At the vdW-DF-C09 level, diantimony trisulfide [C2/m, no. 12] (+3% equibiaxial strain in (001)) shows a volume per atom of 23.7 A^3/atom. Experiment gives unstrained Sb2S3 (Pnma) a volume of 24.30 Å³/atom (diffraction).
At the PBE level, lanthanum yttriate [P3m1, no. 156] shows an E_form of -3.39 eV atom⁻¹.
According to PBE, Sc₅FeSb₃ [P6₃/mcm, no. 193] has a density of 5.620 g/cc, a ⟨dNN⟩ of 2.809 Å, a cell parameter a of 8.628 Å and a c of 5.920 Å.
According to HSE03, a free-standing 2D crystal of WMoS₄ (uniaxial ΔL/L0 = +3% along the in-plane direction orthogonal to a shortest lattice vector) has a calculated Eg^dir of 2.036 eV.
At the PBEsol level, columbium [Fm-3m, no. 225] shows an electronic density of states near the Fermi level (within about 0.2 eV) of 1.499 states/eV per atom and a mean Fermi velocity ⟨vF⟩ of 5.128 10⁵ m/s.
According to PBE+D3(BJ), HfZrVS6 [P3m1] (on the lattice of HfZrVSe6) has an electronic density of states near the Fermi level (within about 0.2 eV) of 0.360 states/eV per atom, an electron spin polarization in an energy window around EF of 91.38 % and a maximum site-projected spin moment of 1.227 μ_B.
According to GFN1-xTB (tight binding), CSi₅ [P-6m2, no. 187] (+1% biaxial strain parallel to (0001), zero out-of-plane strain) has an electronic density of states near the Fermi level (within about 0.4 eV) of 0.129 states/eV per atom, a strain energy Es of 2.383 meV atom⁻¹ and an average in-plane stress (tensile positive) of 2.039 GPa.
At the rev-vdW-DF2 level, SiGeC₂ [P-6m2, no. 187] (-1.5% equibiaxial strain in (10-10)) shows a volume per atom of 14.7 A^3/atom.
At the r2SCAN level, C40 chromium disilicide (at 4.5 GPa) shows a lowest Γ-point phonon frequency excluding acoustic modes (imaginary reported as negative) of 212.8 cm^-1.
At the LDA level, In2Al4N3Sb3 [P3m1] shows an electronic density of states near the Fermi level (within about 0.4 eV) of 0.271 states/eV per atom.
At the r2SCAN level, HfTaC₂ [P4/mmm, no. 123] shows a density of 13.59 g/cc, a ⟨dNN⟩ of 2.267 Å, a cell parameter a of 3.215 Å, a c of 4.534 Å and a ⟨dNN⟩ (Hf site, 6-fold coordination) of 2.271 Å. As measured, Ta0.5Hf0.5C (alloy, rock salt, Fm-3m) has a density of 13.6 g/cm³ (X-ray diffraction).
According to r2SCAN, germanium(IV) selenide [P6₃/mmc, no. 194] has an electronic density of states near the Fermi level (within about 0.2 eV) of 0.446 states/eV per atom.
According to PET-OMat-S (machine-learned potential), TaV₅C₄Si₂ [P-3m1, no. 164] has a bulk modulus of 218 GPa.
At the PBEsol level, Sc₂InGaO₆ [P-6m2, no. 187] shows an elastic stiffness constant C13 of 123.0 GPa, an elastic stiffness constant C33 of 243.6 GPa, an elastic stiffness constant C44 of 77.16 GPa, a Poisson's ratio from the Hill-averaged bulk and shear moduli of 0.338, a longitudinal sound speed in the polycrystalline material of 7.160 km/s and a shear sound speed (polycrystalline) of 3.545 km/s.
At the PET-OMat-S (machine-learned potential) level, VW₂MoSi₈ [P4/mmm, no. 123] shows an E_form of -0.40 eV atom⁻¹.
According to PET-MAD-S 1.6 (machine-learned potential), WHfTe₄ [P-6m2, no. 187] (remark: doubtful: it includes the strain energy of another functional's geometry) has an E_form of -0.43 eV atom⁻¹.
According to PBEsol, HfTiSi4 [Amm2] (-0.75% uniaxial strain along [100]) has a volume per atom of 15.0 A^3/atom.
According to PBEsol, Zn2Al2O5 [P63/mmc] (at 12 GPa) has a volumetric change of -5.591 %.
According to rSCAN, TaSiC2 [P3m1] has an electronic density of states near the Fermi level (within about 0.2 eV) of 0.187 states/eV per atom.
At the PBE+D3(BJ) level, In₃GaTe₂Se₂ [P3m1, no. 156] shows an E_form of -0.38 eV atom⁻¹.
According to PBEsol, iron digermanide [Fmmm, no. 69] (+4.5% shear deformation between [100] and [001]) has an electronic density of states near the Fermi level (within about 0.4 eV) of 0.469 states/eV per atom, a maximum site-projected spin moment of 1.282 μ_B and a τ_shear of 3.156 GPa. Experimentally, unstrained FeGe2 (I4/mcm) has an ordered moment of 1 μB (for Fe, 4.2 K, approximate).
According to r2SCAN+rVV10, ZrWO₅ [C2, no. 5] (C2 site ordering) has a hole effective mass mh* harmonically averaged over directions of 2.834 m_0 and a relative energy E_rel (reference: Amm2 ordering) of -67.83 meV atom⁻¹.
At the PBEsol level, Sn3GeSi2N8 [Pm] (-0.75% biaxial strain in the (010) plane) shows a distance from N to its farthest first-shell neighbor of 2.023 Å and a (010) out-of-plane strain of 0.326 %.
According to PBE, HfZr₂Ta₂N₅ [R-3m, no. 166] has an electronic density of states near the Fermi level (within about 0.2 eV) of 0.344 states/eV per atom.